Computed values

| formula | symmetry | case | measured | functional | remark | cell volume per atom [Å3/atom] |
|---|---|---|---|---|---|---|
| ordered Ga₀.₅Al₀.₅Sb | R3m | - | - | SevenNet-0 (machine-learned potential) | - | 30.2 |
| Ge2Si9C | P3m1 | - | - | SevenNet-0 (machine-learned potential) | - | 19.3 |
| beta-nickel monoaluminide | - | - | volume 11.96 Å³/atom (diffraction) | MACE-MPA-0 (machine-learned potential) | - | 12.0 |
| HgZnSSe | P3m1 | ε_biax = +1.6% in the (0001) plane | - | PET-MAD-S 1.6 (machine-learned potential) | - | 24.9 |
| Pb₅Hf₄ZrO₁₅ | Cmm2 | ε_biax = +2% in the (001) plane | - | MACE-MPA-0 (machine-learned potential) | - | 15.0 |
| Mn₂Fe₃Pt₄Ni₃ | Amm2 | - | - | DFT-PBE | - | 13.4 |
| YGa3N4 | Cmmm | - | - | DFT-PBE | - | 11.1 |
| rock-salt lead(II) telluride | - | - | volume 29.18 Å³/atom (diffraction) | DFT-r2SCAN | - | 34.7 |
| Pt2Cu3 | R-3m | +1% biaxial strain in the (11-20) plane | - | MEAM (force field) | - | 13.6 |
| rock-salt calcium selenide | Fm-3m | - | - | DFT-PBEsol | - | 25.7 |
| ordered Si₀.₅Ge₀.₁₂₅Sn₀.₃₇₅ | Cm | ε_biax = -4.5% in the (001) plane | - | DFT-PBEsol | - | 24.0 |
| zinc-blende vanadium mononitride | F-43m | - | VN (Fm-3m): volume 8.77 Å³/atom (diffraction) | DFT (LDA) | doubtful | 10.3 |
| Ba₂YPaO₆ | Fm-3m | at 2.5 GPa | - | DFT-PBEsol | - | 16.4 |
| TiAl₂ | Cmmm | - | volume 16.09 Å³/atom (diffraction) | DFT-PBE | - | 16.0 |
| HfVO₄ | Pc | ε_biax = -1% in the (001) plane | - | PET-OMat-S (machine-learned potential) | - | 10.8 |
| Ti₂CS₂ | I4/mmm | at 8 GPa | - | PBE+D3(BJ) | - | 14.6 |
| Ta2MoHg | Fm-3m | at 8 GPa | - | DFT (LDA) | - | 16.5 |
| hcp iron | - | - | Fe (Im-3m): volume 11.76 Å³/atom (298 K, diffraction) | r²SCAN+rVV10 | - | 9.8 |
| RuNi2Si | Fm-3m | - | - | DFT-PBE | - | 11.9 |
| NdPdCoGe₂ | P4/nmm | - | - | DFT-PBE | - | 18.1 |
| Mo2S3Se | P2/m | - | - | PBE+D3(BJ) | - | 17.9 |
| YSc2In2N5 | R3m | +1.6% biaxial strain in the (0001) plane | - | PET-OMat-S (machine-learned potential) | - | 13.1 |
| GdBi | Fm-3m | +1.6% biaxial strain in the (111) plane | - | PET-OMat-S (machine-learned potential) | - | 33.5 |
| NaAgBrI | R3m | - | - | MACE-MPA-0 (machine-learned potential) | - | 29.5 |
| In2Si2O7 | C2/m | -3% biaxial strain in the (100) plane | unstrained In2Si2O7 (C2/m): volume 11.89 Å³/atom (300 K, diffraction) | DFT (LDA) | - | 11.3 |
| LaScB2S6 | R-3 | - | - | DFT-r2SCAN | - | 22.0 |
| Ti2CN | Pmmn | -0.8% uniaxial strain along [100] | - | GFN1-xTB (tight binding) | - | 9.5 |
| BaCaZr2O6 | Cmmm | - | - | DFT-PBE | - | 14.4 |
| MgZn₂O₃ | Imm2 | uniaxial [001] strain of +2.4% | - | DFT-PBEsol | - | 11.9 |
| zinc-blende ZnSe | - | uniaxial [110] strain of +1.2% | unstrained ZnSe (F-43m): volume 22.55 Å³/atom (diffraction) | DFT-PBEsol | - | 22.5 |
| InAlO₃ | R3c | ε_biax = -2% in the (0001) plane | - | DFT (LDA) | - | 9.7 |
| NbPtS₂Se₂ | C2/m | - | - | rVV10 | - | 22.1 |